DFT results

PBEsol gives CdGdNiGe2 [F222, No. 22] a cell parameter a of 5.778 Å, a unit-cell parameter b of 5.788 Å, a c-axis lattice parameter of 10.83 Å, a density of 8.689 g/cm3, an average nearest-neighbour interatomic distance of 2.610 Å and a mean Ni–neighbor distance (4 nearest neighbors) of 2.532 Å.
r2SCAN+D3(BJ) gives ZrSn2Se4Te2 [P3m1] (+0.75% biaxial strain in the (0001) plane) a cell parameter a of 3.916 Å, a c-axis lattice parameter of 19.08 Å, a density of 5.895 g/cm3, an average nearest-neighbour interatomic distance of 2.766 Å, a min. Se–1NN distance of 2.690 Å and a maximum first-shell bond length around selenium of 2.743 Å.
r2SCAN gives davemaoite (monocalcium silicate) [Pm-3m, No. 221] a cell parameter a of 3.571 Å, a density of 4.236 g/cm3, an average nearest-neighbour interatomic distance of 1.933 Å, a min. O–1NN distance of 1.785 Å and a maximum first-shell bond length around oxygen of 1.785 Å. Measurements on it find a density of 4.23 g/cm³ (perovskite, 298 K).
r2SCAN+rVV10 gives TiMoS2Se2 [P-6m2, No. 187] a cell parameter a of 3.322 Å, a c-axis lattice parameter of 12.52 Å, a density of 5.077 g/cm3 and an average nearest-neighbour interatomic distance of 2.482 Å.
r2SCAN gives Ga2Al3P3As2 [R3m, No. 160] a cell parameter a of 3.925 Å, a c-axis lattice parameter of 48.07 Å, a density of 3.598 g/cm3 and an average nearest-neighbour interatomic distance of 2.388 Å.
r2SCAN predicts that pyrite-type platinum dinitride has a cell parameter a of 4.820 Å, a density of 13.23 g/cm3 and an average nearest-neighbour interatomic distance of 1.639 Å. Experimentally, PtN2 (Pa-3) has a = 4.804 Å (synchrotron X-ray diffraction).
r2SCAN predicts that Hg2SeTe [P3m1, No. 156] (uniaxially strained by +1.5% along [1-100]) has a cell parameter a of 4.552 Å, a c-axis lattice parameter of 14.72 Å, a density of 7.728 g/cm3, an average nearest-neighbour interatomic distance of 2.738 Å, a min. Se–1NN distance of 2.677 Å and a maximum first-shell bond length around selenium of 2.746 Å.
r2SCAN predicts that V2Sn [I4/mmm, No. 139] has a cell parameter a of 3.254 Å, a c-axis lattice parameter of 8.880 Å, a density of 7.793 g/cm3, an average nearest-neighbour interatomic distance of 2.641 Å, a min. Sn–1NN distance of 2.789 Å and a maximum first-shell bond length around tin of 2.832 Å.
r2SCAN predicts that Zr3TaNi2 [Fmm2, No. 42] has a cell parameter a of 5.126 Å, a unit-cell parameter b of 8.911 Å, a c-axis lattice parameter of 9.162 Å, a density of 9.079 g/cm3 and an average nearest-neighbour interatomic distance of 2.658 Å.
PBEsol gives Zr2SSeTe2 [Imm2, No. 44] a cell parameter a of 3.656 Å, a unit-cell parameter b of 12.09 Å, a c-axis lattice parameter of 7.585 Å, a density of 5.433 g/cm3 and an average nearest-neighbour interatomic distance of 2.657 Å.
r2SCAN gives NbW2CN2 [Cm, No. 8] a cell parameter a of 7.601 Å, a unit-cell parameter b of 2.911 Å, a c-axis lattice parameter of 5.803 Å, a density of 13.24 g/cm3, an average nearest-neighbour interatomic distance of 2.174 Å and a β (conventional cell) of 102.2 degrees.
r2SCAN predicts that RbRhSe2 [R-3m, No. 166] has a cell parameter a of 3.880 Å, a c-axis lattice parameter of 22.19 Å, a density of 5.963 g/cm3 and an average nearest-neighbour interatomic distance of 2.745 Å.
r2SCAN gives wurtzite beryllium monosulfide [P6_3mc, No. 186] a cell parameter a of 3.437 Å, a c-axis lattice parameter of 5.666 Å, a density of 2.353 g/cm3, an average nearest-neighbour interatomic distance of 2.109 Å, a min. Be–1NN distance of 2.109 Å and a maximum first-shell bond length around beryllium of 2.119 Å. In experiments on BeS (ZnS type, F-43m), the density is 2.36 g/cm³.
r2SCAN predicts that GaAlN2 [Pmmn, No. 59] (pressurized to 8 GPa) has a cell parameter a of 2.894 Å, a unit-cell parameter b of 4.090 Å, a c-axis lattice parameter of 5.798 Å, a density of 6.036 g/cm3, an average nearest-neighbour interatomic distance of 2.017 Å and a min. Al–1NN distance of 2.000 Å.
HSE06 gives BaZrAs2O8 [C2/m, No. 12] a cell parameter a of 8.758 Å, a unit-cell parameter b of 5.580 Å, a c-axis lattice parameter of 8.007 Å, a density of 4.302 g/cm3, an average nearest-neighbour interatomic distance of 1.795 Å and a β (conventional cell) of 92.56 degrees.
PBEsol predicts that Ag2GeS3 [Cmc2_1, No. 36] has a cell parameter a of 11.68 Å, a unit-cell parameter b of 6.894 Å, a c-axis lattice parameter of 6.433 Å, a density of 4.932 g/cm3 and an average nearest-neighbour interatomic distance of 2.305 Å. In the lab, it shows a = 11.791, b = 7.079, c = 6.344 Å (diffraction, on the paper's own axes) and a density of 4.828 g/cm³ (orthorhombic, calculated from lattice parameters, X-ray).
HSE06 gives MgInBr2Cl [P4/mmm, No. 123] a cell parameter a of 5.367 Å, a c-axis lattice parameter of 4.888 Å, a density of 3.944 g/cm3, an average nearest-neighbour interatomic distance of 2.777 Å, a min. Cl–1NN distance of 2.444 Å and a maximum first-shell bond length around chlorine of 2.444 Å.
r2SCAN predicts that Au3Ag2In [P-6m2, No. 187] has a cell parameter a of 3.003 Å, a c-axis lattice parameter of 14.10 Å, a density of 13.90 g/cm3, an average nearest-neighbour interatomic distance of 2.897 Å, a min. In–1NN distance of 2.980 Å and a maximum first-shell bond length around indium of 3.003 Å.
r2SCAN gives SrPdAg4 [P-6m2, No. 187] a cell parameter a of 5.619 Å, a c-axis lattice parameter of 4.569 Å, a density of 8.315 g/cm3, an average nearest-neighbour interatomic distance of 2.871 Å, a min. Sr–1NN distance of 3.244 Å and a maximum first-shell bond length around strontium of 3.621 Å.
r2SCAN predicts that Fe2AuC [C2/m, No. 12] has a cell parameter a of 4.967 Å, a unit-cell parameter b of 2.867 Å, a c-axis lattice parameter of 6.656 Å, a density of 11.60 g/cm3, an average nearest-neighbour interatomic distance of 2.143 Å and a mean Fe–neighbor distance (3 nearest neighbors) of 1.932 Å.
r2SCAN gives fluorite CdF2 [Fm-3m] a cell parameter a of 5.403 Å, a density of 6.333 g/cm3, an average nearest-neighbour interatomic distance of 2.340 Å and a mean Cd–neighbor distance (8 nearest neighbors) of 2.340 Å. In experiments on it, a = 5.389 Å (fluorite) and the density is 6.33 g/cm³ (298 K).
HSE06 predicts that CdHg2ZnTe4 [P-4m2, No. 115] (under biaxial strain of -1% in the (110) plane) has a cell parameter a of 4.568 Å, a c-axis lattice parameter of 12.81 Å, a density of 6.769 g/cm3, an average nearest-neighbour interatomic distance of 2.773 Å, a min. Zn–1NN distance of 2.690 Å and a maximum first-shell bond length around zinc of 2.690 Å.
HSE06 predicts that ScInW2N6 [Pm] (-2% biaxial strain in the (100) plane) has a cell parameter a of 5.419 Å, a unit-cell parameter b of 3.424 Å, a c-axis lattice parameter of 7.783 Å, a density of 7.325 g/cm3, an average nearest-neighbour interatomic distance of 1.902 Å and a min. In–1NN distance of 2.124 Å.
r2SCAN predicts that ZnV2O6 [Amm2] (at 4 GPa) has a cell parameter a of 5.090 Å, a unit-cell parameter b of 5.342 Å, a c-axis lattice parameter of 9.319 Å, a density of 3.451 g/cm3, an average nearest-neighbour interatomic distance of 1.736 Å and a min. V–1NN distance of 1.572 Å. Experiment gives ZnV2O6 (C2) at ambient pressure a density of 4350 kg/m³.
r2SCAN predicts that CdZnSn2As4 [I-4, No. 82] (pressurized to 4.5 GPa) has a cell parameter a of 5.862 Å, a c-axis lattice parameter of 11.68 Å, a density of 5.916 g/cm3 and an average nearest-neighbour interatomic distance of 2.477 Å.
r2SCAN predicts that Na2TlInI4 [P2/m, No. 10] has a cell parameter a of 8.164 Å, a unit-cell parameter b of 4.716 Å, a c-axis lattice parameter of 8.454 Å, a density of 4.704 g/cm3, an average nearest-neighbour interatomic distance of 3.319 Å and a β (conventional cell) of 108.8 degrees.
r2SCAN+D3(BJ) gives WSSe [R3m] (at 4 GPa) a cell parameter a of 3.204 Å, a c-axis lattice parameter of 18.16 Å, a density of 9.102 g/cm3, an average nearest-neighbour interatomic distance of 2.436 Å, a min. Se–1NN distance of 2.514 Å and a maximum first-shell bond length around selenium of 2.514 Å.
PBEsol predicts that Cs2PuCl6 (cesium hexachloroplutonate(IV)) [P-3m1, No. 164] has a cell parameter a of 7.371 Å, a c-axis lattice parameter of 6.029 Å, a density of 4.230 g/cm3, an average nearest-neighbour interatomic distance of 2.816 Å, a min. Cs–1NN distance of 3.676 Å and a maximum first-shell bond length around cesium of 3.692 Å. In experiments on Cs2PuCl6 (P-3m1), a = 7.43, c = 6.03 Å (K2GeF6 type, powder).
HSE06 predicts that La5YO9 [P31m, No. 157] has a cell parameter a of 6.717 Å, a c-axis lattice parameter of 6.082 Å, a density of 6.480 g/cm3 and an average nearest-neighbour interatomic distance of 2.367 Å.
r2SCAN predicts that chalcopyrite ZnGeSb2 [I-42d, No. 122] (under biaxial strain of -3% in the (001) plane) has a cell parameter a of 5.935 Å, a c-axis lattice parameter of 12.50 Å, a density of 5.757 g/cm3, an average nearest-neighbour interatomic distance of 2.606 Å, a min. Ge–1NN distance of 2.637 Å and a maximum first-shell bond length around germanium of 2.637 Å.
HSE06+D3 gives C3BrN [P2_1/m, No. 11] a cell parameter a of 5.205 Å, a unit-cell parameter b of 6.443 Å, a c-axis lattice parameter of 6.127 Å, a density of 2.106 g/cm3, an average nearest-neighbour interatomic distance of 1.300 Å and a β (conventional cell) of 94.34 degrees.
r2SCAN+D3(BJ) predicts that SiBiTe3 [R-3] has a cell parameter a of 7.297 Å, a c-axis lattice parameter of 21.84 Å, a density of 6.132 g/cm3 and an average nearest-neighbour interatomic distance of 2.606 Å. When SiBiTe3 (R-3) is measured, a = 7.27, c = 21.343 Å (powder X-ray diffraction).